First-principles data

crystal & symmetry & case & method & remark & result & measured \\
\hline
Co2 Ge2 U1 & P4/mmm, tetragonal & - & r2SCAN+SOC & doubtful & calculated E$_{gap}$ 0.0 eV & Co2 Ge2 U1 (HT modification, P4/nmm): band gap 0 eV (a metal, no gap) \\
Ge1 Pt1 Ti1 & P-43m, cubic & - & r2SCAN+rVV10 & doubtful: it includes the strain energy of another functional's geometry & heat of formation -0.6 eV/atom & - \\
TaTi2Se4Te2 & P3m1 & +2% biaxial strain in the (0001) plane, other dimensions held & DFT-LDA & doubtful: the average over energy may be far from the value at the Fermi level itself, and can even change the other way & N(E) within ~0.2 eV of E$_F$ 0.921 states/eV per atom & - \\
Co2 Nb5 & I4/mmm, tetragonal & - & HSEsol & - & N(E) within ~0.2 eV of E$_F$ 0.883 states/eV per atom & - \\
NbGe2O6 & P-31m & - & PBEsol+SOC & - & calculated E$_{gap}$ 0.0 eV & - \\
Cd2 O8 Pd2 Pt1 & C2/m, monoclinic & - & GGA-PBEsol & - & directionally averaged hole effective mass (harmonic mean) 3.602 m_0 & - \\
Al8 Fe4 Hf1 & I4/mmm, tetragonal & P = 10 GPa & GGA-PBEsol & - & unit cell dimension a 8.324 Å; lattice parameter c 4.825 Å; mass per unit volume 6.136 g/cc; mean nearest-neighbor separation 2.479 Å; d$_{min}$(Al–first shell) 2.422 Å; d$_{max}$ from Al to its first coordination shell 3.068 Å & - \\
C$_5$H$_{10}$CdN$_4$O$_4$S$_2$ & P2$_1$2$_1$2$_1$, orthorhombic & P = 6 GPa & mTASK & doubtful & electron effective mass 4.68 m_0 & - \\
F1 Gd1 S1 & P4/nmm, tetragonal & - & GGA-PBEsol & - & volume per atom 16 Å³/atom & volume 16.75 Å³/atom (diffraction) \\
Co2 Pd3 Ru1 Si3 & Amm2, orthorhombic & - & PBEsol+SOC & - & magnetic moment 0.2 μB per atom & - \\
Y4GeSe3 & P2/c & - & r²SCAN & - & calculated E$_{gap}$ 0.0 eV & - \\
Al5 Cu6 Ta1 & Cmmm, orthorhombic & biaxially strained by +1.6% in the (001) plane & r2SCAN+SOC & - & N(E) within ~0.4 eV of E$_F$ 0.374 states/eV per atom; E$_{strain}$ 1.649 meV per atom; average in-plane stress (tensile positive) 0.981 GPa & - \\
Mo1 S6 Se2 Ti3 & C2/m, monoclinic & - & PET-MAD-S 1.6 (machine-learned potential) & - & lowest ω$_{opt}$(Γ) (< 0 if imaginary) 82.49 cm^-1 & - \\
Ag2 Ge3 Hg1 Yb3 & Imm2, orthorhombic & - & HSE & doubtful: it includes the strain energy of another functional's geometry & heat of formation -0.4 eV/atom & - \\
Cs1 Ga1 Te2 & Ama2, orthorhombic & +2.25% [100]/[001] shear strain & PET-MAD-S 1.6 (machine-learned potential) & - & E$_{strain}$ 0.159 meV per atom; shearing stress (τ) 0.040 GPa & - \\
Ga3 Mg3 Ni2 Pd1 & P-6, hexagonal & -1% uniaxial deformation along [11-20] & r²SCAN & - & N(E) within ~0.2 eV of E$_F$ 0.424 states/eV per atom; tension-positive uniaxial stress -1.092 GPa & - \\